## ordered NiGe0.5Si0.5(010) (space group P21/m, no. 11), 10.1 Å thick film
PBEsol results
γ_surf: 1.89 J m⁻²

## Ge5Si7 (space group P1, no. 1), neutral vacant Ge site (site 5 of 5), Ge-rich limit, 24-atom supercell
r2SCAN results
remark: doubtful: it includes the strain energy of another functional's geometry
formation energy E_f: 3.35 eV

## CdZnSeTe (space group P3m1), Ag substituting for Cd (next to 4 Te), 1 in 8
PBEsol results
remark: doubtful: the moment doesn't fit the electron count, so bands are partly filled on this k-mesh
total magnetic moment per cell: 0.555 Bohr magnetons
highest spin moment of any atom: 0.063 Bohr magnetons

## ordered GaTe0.5Se0.5 (space group P3m1, no. 156), free-standing 2D crystal, 1L
PBE+D3(BJ) results
energy of cleavage: 0.31 J m⁻²

## gamma′-Ni3Al (space group Pm-3m, no. 221)
EAM (force field) results
enthalpy of mixing ΔH_mix with respect to pure Fm-3m aluminum and Fm-3m nickel: -454.0 meV per atom

## SnGeO4 (space group Cmmm), (010) surface, 6.6 Å film
HSE06 results
computed band-gap energy: 2.69 eV

## Ga2AlIn3S3Se3 (space group Cm, no. 8)
PBE+D3(BJ) results
average interlayer spacing: 8.046 angstrom

## rock-salt germanium carbide(001) (space group Fm-3m, no. 225), 19.5 Å thick film
PBEsol results
density of electronic states g(E) within roughly 0.2 eV on either side of the Fermi level: 0.385 states/eV per atom

## scheelite-type lead tungsten oxide(001), 8.9 Å thick film
PBE results
remark: doubtful: it includes the strain energy of another functional's geometry
γ_surf: 0.28 J m⁻²

## Fe3Ge (space group Pm-3m), (111) surface, 8.4 Å film
LDA results
density of electronic states g(E) within roughly 0.2 eV on either side of the Fermi level: 0.783 states/eV per atom
degree of spin polarisation around EF: -40.22 %
highest spin moment of any atom: 2.510 Bohr magnetons

## Ga6NP2As3 (space group Cm, no. 8), neutral P on the As site (site 1 of 3), pure-element reservoirs, 36-atom supercell
PET-OMAD-S (machine-learned potential) results
formation energy E_f: -0.26 eV

## ordered Ge0.5SiSn0.5C (space group P3m1, no. 156), neutral C on the Ge site, pure-element reservoirs, 24-atom supercell
PBEsol results
formation energy E_f: -0.11 eV

## SiGe2N4 (space group P21/m, no. 11)
PBE0@PBE results
computed band-gap energy: 4.98 eV

## MoCrAl (space group I4mm)
MACE-MPA-0 (machine-learned potential) results
volume per atom: 14.3 Å³/atom

## AlGa2PAs2(11-20) (space group P3m1, no. 156), 4.0 Å thick film
PBE+D3(BJ) results
valence band maximum below the vacuum level: 5.41 eV

## tetragonal lead(II) titanate
LDA results
volume per atom: 12.1 Å³/atom
expt.: volume = 12.67 Å³/atom (158 K, diffraction)

## Zn2AsI(11-20) (space group P3m1, no. 156), 6.2 Å thick film
PBEsol results
γ_surf: 0.29 J m⁻²

## TiWTa4C6(010) (space group C2/m, no. 12), 9.4 Å thick film
SevenNet-0 (machine-learned potential) results
γ_surf: 2.79 J m⁻²

## Al3GaIn2N6 (space group Cm, no. 8), substitutional Zn impurity at the In site (site 1 of 2), on 1 of 6 sublattice sites
PBEsol results
a: 11.98 angstrom
b-axis lattice constant: 3.209 angstrom
lattice constant c: 7.714 angstrom
mean distance between the dopant and its 4 nearest neighbours: 2.033 angstrom
change in cell volume per atom: -1.473 %

## Mg2Sc2AlGaO8 (space group Pm)
LDA results
volume per atom: 10.7 Å³/atom

## AlBNP (space group P-6m2, no. 187), substitutional C impurity at the N site, on 1 of 12 sublattice sites
r2SCAN+rVV10 results
remark: doubtful: it includes the strain energy of another functional's geometry
substitution energy E_sub: 4.12 eV

## Ga2AlIn3P3As3 (space group Cm, no. 8)
PBEsol results
a: 7.047 angstrom
b-axis lattice constant: 12.21 angstrom
lattice constant c: 7.101 angstrom
density: 4.773 g/cc
average nearest-neighbor distance ⟨dNN⟩: 2.468 angstrom
conventional unit cell angle β: 109.3 °

## SnPbI4 (space group R-3m, no. 166), substitutional Al impurity at the Sn site, on 1 of 4 sublattice sites
PBE+D3(BJ) results
a: 4.469 angstrom
lattice constant c: 41.90 angstrom
mean distance between the dopant and its 6 nearest neighbours: 2.969 angstrom
change in cell volume per atom: -2.084 %

## FeS (iron monosulfide) (space group Pnma, no. 62), (001) surface, 11.1 Å thick film
PBE results
remark: doubtful
γ_surf: 0.41 J m⁻²